First-principles data

| formula | symmetry | functional | result | lab value |
|---|---|---|---|---|
| CaB6 | Pm-3m | SCAN | single-crystal elastic constant C33 462 GPa; single-crystal elastic constant C44 46.6 GPa; single-crystal elastic constant C66 46.6 GPa | - |
| LiClO₄ | Pnma | r2SCANh | volume 11.7 Å3/atom | volume = 11.91 Å³/atom (173 K, diffraction) |
| Cr2SiO4 | Fddd | r2SCAN0 | ΔHf -2.59 eV atom⁻¹ | - |
| Na₂Zn₃(SeO₃)₄ | C2/c | HSEsol | volume 14.0 Å3/atom | volume = 14.16 Å³/atom (293 K, diffraction) |
| LuMnO₃ | P6₃cm | r2SCAN+U | calculated Eg^dir 1.31 eV | LuMnO3 (P63cm): smallest direct gap = 1.5 eV (film, direct Tauc plot) |
| NaOsO3 | Pnma | optB86b-vdW | single-crystal elastic constant C33 255 GPa; single-crystal elastic constant C44 66.3 GPa; single-crystal elastic constant C66 73.1 GPa | - |
| chalcopyrite-type ZnGeP₂ | - | revTPSS | volume 20.0 Å3/atom | volume = 20.05 Å³/atom (diffraction) |
| delta-Er2S3 | P21/m | revPBE+D3 | ΔHf -2.20 eV atom⁻¹ | - |
| SrSeO4 | P21/c | PBE0 | volume 14.8 Å3/atom | volume = 14.52 Å³/atom (diffraction) |
| hcp Gd | P6₃/mmc | HSE06 | m_spin(Gd) 7.56 μB | ordered moment = 6.44 μB (single crystal, for Gd, local 4f moment by spin density integration, below saturation at unstated measurement temperature, excludes conduction electron polarization, polarized neutron diffraction) |
| ZnCo₂O₄ | Fd-3m | vdW-DF-cx | volume 9.4 Å3/atom | - |
| CsNO₃-II | - | vdW-DF3-opt2 | ΔHf -1.16 eV atom⁻¹ | formation enthalpy = -1.0244 eV/atom (298 K) |